First-principles data

crystal  space group  theory  volume [Å³/atom]  expt.
AlB2-type zirconium boride  -  SevenNet-l3i5 (machine-learned potential)  10  volume = 10.18 Å³/atom (diffraction)
ordered Si0.5Ge0.5O2  Cmmm, no. 65  rigid-ion Morse (force field)  9  -
Al3GaO6  R3  MACE-MPA-0+D3(BJ) (machine-learned potential)  9  -
beta-tin-type indium monoantimonide  -  DFT-PBE  29  InSb (F-43m): volume = 34.12 Å³/atom (diffraction)
HfTi2TaNb2N6  Pmm2, no. 25  PET-OMAD-S (machine-learned potential)  10  -
Ba2Bi2O2Se3  C2/m, no. 12  SevenNet-l3i5 (machine-learned potential)  28  Ba2Bi2O2Se3 (P21/c): volume = 26.45 Å³/atom (295 K, diffraction)
Ca6AsNSb2  Fm-3m, no. 225  DFT-PBEsol  27  -
chalcopyrite magnesium silicon arsenide  -  DFT-PBEsol  23  -